[HSE06+D3(BJ)] ordered Na₀.₅Li₀.₅I₃O₈ (space group No. 81): computed energy band gap = 4.31 eV
[PBE] ordered Sc₀.₁₂₅Ga₀.₂₅Al₀.₆₂₅N (space group No. 111): computed energy band gap = 3.18 eV
[WC+SOC] HfS₂ (hafnium sulfide), ultrathin sheet: computed energy band gap = 1.03 eV
[HSE06@PBE] MgZnO2 (space group R-3m): computed energy band gap = 4.46 eV; vs expt.: Mg0.5Zn0.5O (alloy): band gap = 4.5 eV (film)
[PBE] Sc₂RuBiO₆ (scandium ruthenium bismuth oxide) (space group No. 146): computed energy band gap = 0.00 eV
[PBE] MgTe₃ (magnesium telluride) (space group No. 113): computed energy band gap = 0.70 eV
[HSE06@PBE] PbGe2Te2Se (space group P1): computed energy band gap = 0.91 eV
[PBE] ordered YGa₀.₅Al₀.₅N₂ (space group No. 156): computed energy band gap = 1.50 eV
[HSE06@PBE] CdCl2 (space group Pnnm), on the lattice of CaCl2: computed energy band gap = 3.46 eV; vs expt.: unstrained CdCl2 (R-3m): band gap = 6.4 eV (single crystal, near-normal-incidence reflectance)
[LDA] PtNiCu₂Al₄ intermetallic (space group No. 47), (001) plane strained biaxially by -2%: computed energy band gap = 0.00 eV
[PBE0@PBE] ordered Cd₀.₅Mg₀.₅S₀.₅Se₀.₅ (space group No. 25): computed energy band gap = 3.14 eV
[HSE06@PBE] perovskite CdCsF₃: computed energy band gap = 5.26 eV